DFT results

Compound; Functional; Bulk modulus [GPa]; lab value
cyanospinel K2Cd(CN)4; AM05; 14; -
colquiriite LiCaAlF6; vdW-DF-cx; 68; -
c-BAs; PBE+D3; 139; bulk modulus 148 GPa (zinc blende)
cubic ZnSe; vdW-DF2; 46; bulk modulus 62.4 GPa